Simulation summary

According to r2SCAN+rVV10, ordered Ga0.5Al0.5N (space group #156) has a formation energy per atom of -1.19 eV per atom.

According to r2SCAN+rVV10, NpSe3 (space group #11) has an atomic volume of 27.1 Å³/atom.

At the DFT (r2SCAN) level, NbNi3 (space group Pmmn) shows an occupied Ni d-state mismatch relative to copper of 0.82 eV.

According to RPBE, WTe2 (space group R-3m) (compare: structure) has a volume calculated with the RPBE functional of 35.74 Å³/atom and a ΔEf (RPBE) of -0.062 eV per atom. Experiment gives WTe2 (Pmn21) a formation enthalpy of -38 kJ/mol (single crystal, 298.15 K, fluorine combustion calorimetry).

According to r2SCANh, double perovskite AlO6SbSr2 has a theoretical band-gap energy of 4.20 eV.

At the DD-RSH-CAM with spin-orbit coupling level, BiBrH2K6 (space group #31) shows a theoretical DD-RSH-CAM minimum direct gap minus fundamental gap of 0.00 eV.

At the hybrid DFT (HSE06) level, BBe2FO3 (space group #167) shows a theoretical direct band gap of 8.16 eV.

According to DFT (r2SCAN), Y4AsP3 (space group R-3m) has a net magnetization of 0.00 μB per atom.

At the hybrid DFT (HSE06) level, BaO6PbZr2 (space group #146) shows a theoretical direct band gap of 5.08 eV, a theoretical density of 7.05 g/cm^3 and a decomposition energy (negative if stable) of 27 meV/atom.

At the DFT (r2SCAN) level, Cr2Mn3Ni9P7 (space group #174) (remark: the magnetic order is undecided) shows a net magnetization of 0.50 μB per atom.

At the r2SCAN+U level, FeF2 (space group C2/m) shows an atomic volume of 12.6 Å³/atom. When FeF2 (P42/mnm) is measured, the volume is 12.17 Å³/atom (diffraction).

At the HSE06 with spin-orbit coupling level, BrClPt (space group #31) shows a theoretical band-gap energy of 2.21 eV.